DFT results

ilmenite-type NbLiO3, +3% shear strain between [1-100] and [11-20] | HSE | calculated direct band gap: 5.515 eV | E(ε) − E(0): 1.805 meV atom⁻¹ | τ_shear: 1.721 GPa [experiment: unstrained NbLiO3 (R3c): smallest direct gap 3.8 eV (single crystal, optical absorption)]
Sb2AsS2 (C2/m) | HSE06+D3(BJ) | V/N: 22.5 Å³ per atom [experiment: volume 24.04 Å³/atom (diffraction)]
Pt4I5Br3 (P1) | GGA-PBEsol (remark: doubtful) | total (electronic + ionic) dielectric constant: 11.7
PdCa2H4 (I4/mmm) | MACE-MPA-0 (machine-learned potential) | formation energy from the elements: -0.62 eV per atom
InGa4PAs4 (R3m), +0.75% biaxial strain in the (0001) plane | HSE | length of lattice vector a: 4.075 angstrom | c-axis lattice parameter: 49.57 angstrom | crystal density: 5.063 g cm⁻³ | mean nearest-neighbour distance: 2.454 angstrom | shortest P–neighbor distance in the first coordination shell: 2.372 angstrom | maximum first-shell bond length around phosphorus: 2.459 angstrom
BiPt4Mn4Sb3 (P-43m) | GGA-PBEsol (remark: without LO-TO splitting) | highest optical phonon frequency at Γ: 209 cm⁻¹
MoNbTiSi (P4mm) | r2SCAN+rVV10 | DOS within ~0.2 eV of E_F: 0.748 states/eV per atom | average band velocity magnitude at E_F: 3.300 10⁵ m/s
InZn3Zr4 (P4/mmm) | GGA-PBEsol | C33: 142.7 GPa | C44: 82.29 GPa | ν_H: 0.321 | longitudinal wave velocity of the polycrystalline aggregate: 4.751 km/s | polycrystalline transverse sound velocity: 2.441 km/s | Debye temperature from elastic constants: 306.8 K
Na2SeI4 (I4/mmm) | HSE | wavenumber of the lowest-lying optical phonon at the Brillouin zone centre (negative if imaginary): -43.48 cm⁻¹
Nb3Sb (Pm-3n) | r²SCAN | formation energy from the elements: -0.36 eV per atom
TiBrCl2 (P1) | HSE06+D3(BJ) | formation energy from the elements: -1.83 eV per atom
PtRh2LaB (P4/mmm) | optB88-vdW | DOS within ~0.4 eV of E_F: 0.252 states/eV per atom
Hg3SeTe2 (C2) | DSH | calculated band-gap energy: 1.58 eV
Pb2Br2ICl (Pm) | LDA (remark: doubtful: it includes the strain energy of another functional's geometry) | alloy formation enthalpy from the P21/m parent compounds PbBrI and PbBrCl: 24.44 meV atom⁻¹
AlB3N4 (Cm), -0.8% uniaxial strain along [100] | r2SCAN+rVV10 | maximum first-shell bond length around boron: 1.475 angstrom | mean ε_trans: 0.045 %
NiCo2Si3P6 (C2), +2.4% biaxial strain in the (010) plane | r²SCAN (remark: without LO-TO splitting) | highest optical phonon frequency at Γ: 515 cm⁻¹
Cd4Sr4SiGe3 (I4mm) | HSE | DOS within ~0.4 eV of E_F: 0.171 states/eV per atom
CdSb2 (I4122) | GGA-PBEsol | B_0: 36 GPa
AlMg2AgTe4 (I-42m), at 1.5 GPa | LDA | V/N: 30.2 Å³ per atom
InMnAgSe3 (P1) | PET-OMat-S (machine-learned potential) | V/N: 27.7 Å³ per atom
PtSn2S3Se3 (P3m1), +2.4% uniaxial strain along [0001], other dimensions held | HSE06+D3(BJ) | calculated band-gap energy: 0.87 eV
Sn3SSe5 (R3), +3.6% shear strain between [1-100] and [11-20] | rVV10 (remark: without LO-TO splitting) | highest optical phonon frequency at Γ: 261 cm⁻¹
Sc2CuPd (Fm-3m), on the lattice of Sc2PtPd | PET-MAD-S 1.6 (machine-learned potential) (remark: without LO-TO splitting) | highest optical phonon frequency at Γ: 232 cm⁻¹
Be4TeO3 (P-43m) | MACE-MPA-0 (machine-learned potential) | max. Γ phonon freq. (computed cell): 619.8 cm⁻¹
GeSi2 (P-3m1), at 1 GPa | GFN1-xTB (tight binding) | V/N: 22.5 Å³ per atom
Na3BiSe4 (I-42m) | r²SCAN | direction-averaged hole mass m_h (harmonic mean): 1.557 mₑ
GaInS2 (R-3m) | GGA-PBEsol | formation energy from the elements: -0.46 eV per atom
CaTi2Se5 (C2) | HSE | formation energy from the elements: -1.27 eV per atom
La2SbAs (P4/mmm) | LDA (VWN) (remark: doubtful: it includes the strain energy of another functional's geometry) | alloy formation enthalpy from the Fm-3m parent compounds LaSb and LaAs: 47.18 meV atom⁻¹
Ga2MgO4 (Cmcm) | optB88-vdW (remark: doubtful) | direction-averaged hole mass m_h (harmonic mean): 1.584 mₑ
Zr3TiC (Pm-3m) | HSEsol+SOC | calculated band-gap energy: 0.00 eV
MgCr4 (I4/m) | r²SCAN | crystal density: 6.183 g cm⁻³ | mean nearest-neighbour distance: 2.496 angstrom | length of lattice vector a: 6.621 angstrom | c-axis lattice parameter: 2.847 angstrom | mean distance d_avg of the 14 nearest atoms from the Mg site: 2.735 angstrom